First-principles data

Within BLYP, Mg2Ca6CN (P4/mmm) (under 2 GPa pressure) is found to have a volume of 25.7 Å^3/atom.
intermetallic UCo2Ni2In (Pm) was studied in PBEsol, where its volume equals 13.6 Å^3/atom.
the strontium zinc arsenide Sr2Zn2As3 (C2/m) was studied in N12, where its volume equals 23.1 Å^3/atom. As measured, it has a volume of 23.86 Å³/atom (173 K, diffraction).
Within r2SCAN, PdCuAg2K2S4 (Cm) (remark: doubtful: the cell's symmetry or starting geometry may have kept it from a lower structure) is found to have a volume of 20.6 Å^3/atom.
Within r2SCAN, the lithium scandium telluride LiScTe2 (Pnnm) is found to have a volume of 25.7 Å^3/atom.
the zinc aluminum tin nitride ZnAl2SnN4 (Pm) (ordered Pm structure with 46% unlike-atom pairs) was studied in HSE06, where its volume equals 11.9 Å^3/atom.
Within PBEsol, BAl6P2As5 (Imm2) (+1% (001) biaxial strain) is found to have a volume of 21.0 Å^3/atom.
the aluminum tin niobium oxide AlSn2NbO6 (Amm2) was studied in MACE-MPA-0 (machine-learned potential) (remark: doubtful: it relaxed to a cell whose proportions differ from the given one's by over 8%), where its volume equals 14.0 Å^3/atom.